Simulation summary

SrTiPd2Al in I-4m2 by DFT (LDA) => cell volume per atom 19.4 A^3/atom
dilithium peroxide in C2/m, uniaxially strained by -3.6% along [010] by GAM => cell volume per atom 9.2 A^3/atom [experimental value: unstrained LiO (P63/mmc): volume = 8.47 Å³/atom (diffraction)]
rocksalt zinc monoxide in Fm-3m, uniaxially strained by +0.5% along [001] by rigid-ion Morse (force field) => cell volume per atom 9.1 A^3/atom [experimental value: unstrained ZnO (P63mc): volume = 11.80 Å³/atom (diffraction)]
Ir3Ga in I4/mcm by DFT-PBEsol => cell volume per atom 14.1 A^3/atom
ZrTi3Si4 in Cm, uniaxially strained by -2% along [100] by MACE-MPA-0 (machine-learned potential) => cell volume per atom 15.5 A^3/atom
SnGeSi in P3m1, +1% biaxial strain in the (0001) plane by SevenNet-l3i5 (machine-learned potential) => cell volume per atom 26.3 A^3/atom
NbMo2 in Cmcm, P = 6 GPa by DFT-PBEsol => cell volume per atom 15.6 A^3/atom
SrScTe3 in C2/m by DFT-r2SCAN => cell volume per atom 37.1 A^3/atom
Sn3Ge5 in P-43m by DFT-r2SCAN => cell volume per atom 27.3 A^3/atom
CdZn7S5Se3 in P3m1 by DFT-PBEsol => cell volume per atom 21.0 A^3/atom
In3Ga2P3As2 in Imm2, (001) biaxial strain, ε = +1% by MACE-MPA-0+D3(BJ) (machine-learned potential) => cell volume per atom 24.9 A^3/atom
Sc3BiSeTe5 in Cm, (100) biaxial strain, ε = +1% by vdW-DF2 => cell volume per atom 34.4 A^3/atom
Al4P3Sb in Amm2, uniaxially strained by -1% along [100] by PET-OMat-S (machine-learned potential) => cell volume per atom 22.9 A^3/atom
elemental bismuth-IV by DFT (LDA) => cell volume per atom 31.1 A^3/atom [experimental value: Bi (R-3m): volume = 35.38 Å³/atom (diffraction)]
MgSc3C in Pm-3m by DFT-r2SCAN => cell volume per atom 19.7 A^3/atom
Lu2RuNi3 in R-3m, -1.2% biaxial strain in the (10-10) plane by DFT-PBEsol => cell volume per atom 14.6 A^3/atom
Hf2TiRu3Al6 in Imm2 by PET-MAD-S 1.6 (machine-learned potential) => cell volume per atom 15.3 A^3/atom
TaMo2Ga in P4/mmm by DFT-HSE06 => cell volume per atom 15.9 A^3/atom
Y2H2Te3Se in Pm by HSE06+D3 => cell volume per atom 29.0 A^3/atom
BiSF in P63mc by SevenNet-l3i5+D3(BJ) (machine-learned potential) => cell volume per atom 21.3 A^3/atom
AuSb in Cmcm by PET-OMAD-S (machine-learned potential) (remark: doubtful: it relaxed to a cell whose proportions differ from the given one's by over 8%) => cell volume per atom 22.8 A^3/atom
carbon in Fd-3m, (110) biaxial strain, ε = -2.4% by MS0 => cell volume per atom 5.4 A^3/atom [experimental value: unstrained C (Fd-3m): volume = 5.67 Å³/atom (323 K, diffraction)]
LiGaS2 in I-42d by DFT (LDA) => cell volume per atom 19.3 A^3/atom [experimental value: LiGaS2 (Pna21): volume = 20.01 Å³/atom (diffraction)]
MgSnS2 in P63mc by rVV10 => cell volume per atom 25.7 A^3/atom